1. FrKAlAgCl₆ (#216): SCAN volume 26 Å³/atom
2. TiTa₂SiC₄ (#160): PET-OMAD-S (machine-learned potential) volume 10 Å³/atom
3. CaAg₆Sn₂ (#123): MACE-MPA-0 (machine-learned potential) volume 22 Å³/atom
4. wurtz-stannite AgCd₂GaS₄: r2SCAN meta-GGA volume 23 Å³/atom [experimental value: volume 23.30 Å³/atom (293 K, diffraction)]
5. IrSiP (#31), +0.75% isotropic strain within the (010) plane: PET-OMat-S (machine-learned potential) volume 16 Å³/atom
6. MgSr (Pm-3m): DFT (PBEsol) volume 35 Å³/atom
7. beta-TeO₃, ε_[0001] = -1.6%, uniaxial: HSE06 hybrid DFT volume 12 Å³/atom [experimental value: unstrained TeO3 (R-3c): volume 11.27 Å³/atom (diffraction)]
8. Rh₁₀HfGe₅ (#6): HSE06 hybrid DFT volume 14 Å³/atom
9. CsVSe₂ (#15), without spin polarization: DFT (PBEsol) volume 32 Å³/atom
10. C₁₄H₂₄Si₂ (#12): HSE06+D3 volume 10 Å³/atom [experimental value: volume 10.27 Å³/atom (173 K, diffraction)]
11. TaMoSi₂C₄ (#156), ordered P3m1 structure with 40% unlike-atom pairs: r2SCAN meta-GGA volume 12 Å³/atom
12. Cu2CdSiS2Te2 (C2): DFT (PBEsol) volume 23 Å³/atom
13. Ga5NAs3P (R3m): PET-OMat-S (machine-learned potential) volume 21 Å³/atom
14. TiMnO3 (R3c), -1.6% biaxial strain in the (0001) plane: MACE-MPA-0 (machine-learned potential) volume 11 Å³/atom [experimental value: unstrained TiMnO3 (R-3): volume 10.89 Å³/atom (diffraction)]
15. Pb5SnS3Te3 (P3m1), -1.2% uniaxial strain along [0001]: r2SCAN meta-GGA volume 30 Å³/atom
16. FeCo₄Ni₂ (#160): MEAM (force field) (remark: doubtful: the cell isn't fully relaxed) volume 11 Å³/atom
17. Nb2RuIrO8 (Imm2): DFT (PBEsol) volume 11 Å³/atom
18. Ti₄CrN₄ (#87), +3.6% isotropic strain within the (001) plane: CHGNet 0.3.0 (machine-learned potential) volume 11 Å³/atom
19. Y2Mn2Ga2B (C2/m), -0.5% biaxial strain in the (100) plane: r2SCAN meta-GGA volume 17 Å³/atom
20. Zr₆C (#162): DFT-LDA volume 20 Å³/atom
21. La₄RhAg₃ (#25): DFT (PBEsol) volume 26 Å³/atom
22. Pd₈Sn₃ (#12), ε_[100] = +3%, uniaxial: PET-OMAD-S (machine-learned potential) volume 16 Å³/atom
23. Ta2WSiC4 (P3m1): DFT (PBEsol) volume 13 Å³/atom
24. C₄S₆ (#14), under an applied pressure of 3 GPa: r2SCAN+D3(BJ) volume 16 Å³/atom
25. NaGaCl₃Br (#1): DFT (PBEsol) volume 30 Å³/atom
26. Ga₂STe₂ (#44), -0.75% isotropic strain within the (100) plane: PET-OMAD-S+D3(BJ) (machine-learned potential) volume 26 Å³/atom
27. VTe₂ (#160), under an applied pressure of 1.5 GPa: optPBE-vdW volume 25 Å³/atom [experimental value: VTe2 (C2/m) at ambient pressure: volume 24.47 Å³/atom (diffraction)]
28. BaAuGa2 (Cmcm): HSE06 hybrid DFT volume 25 Å³/atom
29. ordered Ti₂NiSi₁.₅Ge₀.₅ (#38): HSEsol volume 14 Å³/atom
30. Ni₃Co (#194), +2.4% isotropic strain within the (0001) plane: EAM (force field) volume 11 Å³/atom
31. Cs₂NiRhS₄ (#13): HSE12 volume 22 Å³/atom
32. Ti5Cu6Al (Immm): r2SCAN+rVV10 volume 14 Å³/atom